formula, symmetry, system, theory, remark, average volume per atom [Å³/atom], measured
La₄O₃S₃, P2/m, at a pressure of 1.5 GPa, DFT-PBEsol, -, 20.7, -
15R-zinc sulphide, -, +0.5% [1-100] uniaxial strain, DFT-PBE, -, 20.2, "unstrained ZnS (15-layer polytype, R3m): volume = 19.85 Å³/atom (diffraction)"
Cr₃Pd₃C, I-42d, -, DFT-PBE, -, 13.1, -
ordered Mg₀.₇₅Zn₀.₂₅O, Pm-3m, at a pressure of 10 GPa, DFT-r2SCAN, -, 8.9, -
HfV2GeO8, P-4m2, -, SevenNet-l3i5 (machine-learned potential), -, 10.4, -
NiCu, P-6m2, -, DFT-PBE, -, 11.3, -
pyrophanite (MnTiO3), R-3, -, DFT-r2SCAN, not the ground state, 10.8, volume = 10.89 Å³/atom (diffraction)
perovskite yttrium chromite, -, -2% (100) biaxial strain, DFT-r2SCAN, not the ground state, 10.7, -
NaAgO, I4/mmm, -, SevenNet-0 (machine-learned potential), -, 17.9, volume = 17.43 Å³/atom (diffraction)
TlSe-type thallium indium diselenide, -, -, DFT-PBEsol, -, 27.0, volume = 27.77 Å³/atom (diffraction)
InBAl₂N₄, P-42m, -, DFT-PBEsol, -, 10.2, -
thortveitite-type indium germanate, -, -0.5% [001] uniaxial strain, PET-OMat-S (machine-learned potential), -, 13.5, unstrained In2Ge2O7 (C2/m): volume = 12.54 Å³/atom (diffraction)
CsCuO, Cmcm, -, DFT-PBEsol, -, 25.4, volume = 25.60 Å³/atom (diffraction)
ordered W₀.₅Mo₀.₅O₃, Fm-3m, +3% (001) biaxial strain, PW91, -, 14.9, -
W₂MoO₉, P-3m1, +0.75% (0001) biaxial strain, DFT-PBEsol, -, 13.8, -
RuRh2CoAl4, P4mm, -2.25% biaxial strain in the (001) plane, DFT-r2SCAN, -, 12.4, -